| compound | symmetry | case | experimental value | theory | remark | result |
|---|---|---|---|---|---|---|
| iron metagermanate | Pmma, orthorhombic | same cell size and shape as CuGeO3 | - | r2SCAN+rVV10 | without LO-TO splitting | top optical phonon 794 cm-1 |
| TiV4W | F-43m, cubic | biaxial ε_∥ = +2%, (001) plane | - | TM | - | volume 14.5 Å³/atom |
| Ni3PtW | Cm, monoclinic | - | - | DFT-PBEsol | - | volume 12.3 Å³/atom |
| AlBaCu2 | R-3m, rhombohedral | uniaxially strained by +1.5% along [0001] | - | DFT-r2SCAN | - | volume 23.2 Å³/atom |
| Rh5Ti | Cmmm, orthorhombic | +2% [001] uniaxial strain, lateral dimensions fixed | - | DFT-r2SCAN | - | lowest optical phonon at the zone centre (negative if imaginary) 123.1 cm⁻¹ |
| zincblende aluminum phosphide | F-43m, cubic | biaxial ε_∥ = -1.5%, (111) plane | unstrained AlP (F-43m): zone-centre TO phonon 440 cm⁻¹ (300 K) | DFT-r2SCAN | without LO-TO splitting | top optical phonon 453 cm-1 |
| CGe2Si2Zr | Imm2, orthorhombic | (100) in-plane biaxial strain of +3%, no out-of-plane cell relaxation | - | PET-OMat-S (machine-learned potential) | without LO-TO splitting | top optical phonon 697 cm-1 |
| FNa3Te | Pm-3m, cubic | - | - | DFT-r2SCAN | - | theoretical smallest direct gap 3.285 eV |
| TaIrGe | P-62m | on the lattice of TaNiGe | unstrained TaIrGe (cubic half-Heusler (LiAlSi-type), F-43m): band gap 1.64 eV (ceramic, 300 K, UV-vis diffuse reflectance) | DFT-HSE06 | - | theoretical band gap 0.00 eV |
| Ca2VO3 | Immm | -0.8% uniaxial strain along [010] | - | HLE16 | - | net moment 0.00 μB/atom |
| HfVSi2C4 | P3m1 | - | - | DFT-PBEsol | without LO-TO splitting | top optical phonon 874 cm-1 |
| Al2Ti | Cmmm, orthorhombic | biaxial ε_∥ = -2%, (100) plane | Al2Ti (Cmmm): a = 3.959, b = 12.094, c = 4.032 Å (diffraction, on the paper's own axes); unstrained Al2Ti (I41/amd): density 3.512 g/cm³ (X-ray density) | DFT-r2SCAN | - | lattice constant a 3.963 Å; lattice constant b 11.83 Å; lattice constant c 3.911 Å; density 3.688 g/cm³; mean distance to the nearest neighbour 2.699 Å; shortest distance from Al to its first shell of neighbours 2.692 Å |
| FeScF6 | R-3 | on the lattice of FeAuF6 | - | DFT-PBEsol | - | lowest optical phonon at the zone centre (negative if imaginary) 59.81 cm⁻¹ |
| MoVB4 | Immm | - | - | DFT-HSE06 | - | energy of formation -0.54 eV/atom |
| Cl4Se3TeZr2 | Cm, monoclinic | - | - | DFT-r2SCAN | doubtful: it includes the strain energy of another functional's geometry | energy of formation -1.50 eV/atom |
| CdAlAsSe | R3m | - | - | DFT-r2SCAN | - | mean electronic relative permittivity 7.460; long-wavelength refractive index (mean over directions) 2.731 |
| ordered NaMg0.5Zn0.5As | P-4m2, tetragonal | - | - | AM05 | - | volume 21.7 Å³/atom |
| CSi3 | P-6m2, hexagonal | - | - | SCAN+rVV10 | - | density of states within about 0.2 eV of the Fermi level 0.132 states/eV per atom |
| Ni5Ta | C2/m, monoclinic | - | - | DFT-r2SCAN | - | theoretical band gap 0.00 eV |
| AgMoPt | I4mm, tetragonal | - | - | DFT-PBEsol | without LO-TO splitting | top optical phonon 225 cm-1 |
| CdGa2Te4 | R-3m | on the lattice of MgGa2Te4 | - | rVV10 | - | theoretical band gap 0.00 eV |
| BrCl5GeRb2 | I4mm, tetragonal | - | - | DFT-PBEsol | - | elastic constant C44 9.15 GPa; Poisson's ratio (Hill average) 0.267; longitudinal speed of sound in a polycrystal 2.612 km/s; transverse speed of sound in a polycrystal 1.474 km/s; elastic Debye temperature 161.0 K |
| CrHf2N | P-3m1, trigonal | - | - | DFT-r2SCAN | - | volume 15.5 Å³/atom |
| BeS4SeZn4 | Imm2, orthorhombic | - | - | DFT-r2SCAN | - | hole mass (harmonic mean over directions) 0.442 m_e |